First-principles data

| Crystal | Symmetry | Case | Method | V/N [Å3/atom] | measured |
|---|---|---|---|---|---|
| Ta2W4Ru | R-3m | - | r2SCAN+SOC | 16.1 | - |
| Pb<sub>4</sub>SiGe<sub>3</sub> | P3m1 | -2.25% isotropic strain within the (10-10) plane | SevenNet-0 (machine-learned potential) | 33.3 | - |
| Ni<sub>2</sub>SnGe<sub>3</sub> | Pn-3m | - | AM05 | 16.4 | - |
| B1 AlN | - | ε_[111] = +0.8%, uniaxial | PET-OMAD-S (machine-learned potential) | 8.3 | unstrained AlN (P63mc): volume = 10.43 Å³/atom (diffraction) |
| SrCaAu2Sn2 | P-3m1 | - | SevenNet-0 (machine-learned potential) | 26.4 | - |
| Ca4BiTe2I | I4/mmm | - | vdW-DF-cx | 32.4 | - |
| ScSb | P63/mmc | - | LDA | 29.3 | ScSb (Fm-3m): volume = 25.05 Å³/atom (diffraction) |
| SnPbGe<sub>4</sub> | Cm | - | HSE06 | 27.5 | - |
| MgHg<sub>2</sub>ZnTe<sub>4</sub> | P-4m2 | - | r2SCAN | 33.2 | - |
| HfTi<sub>2</sub>SiO<sub>8</sub> | Cmm2 | at 4.5 GPa | r2SCAN | 10.1 | - |
| PbZrP<sub>2</sub>O<sub>8</sub> | P-3m1 | - | HSE06 | 14.4 | - |
| Cd4SeO3 | Cm | - | r2SCAN | 17.5 | - |
| Ti3C2 | R-3c | - | r2SCAN+SOC | 11.9 | - |
| Sn2Si3 | Imm2 | at 1.5 GPa | r2SCAN | 25.0 | - |
| Ga<sub>3</sub>B<sub>2</sub>Sb<sub>5</sub> | R3m | - | r2SCAN | 24.4 | - |
| BaB<sub>2</sub>GeO<sub>6</sub> | R-3 | - | PBEsol | 11.7 | - |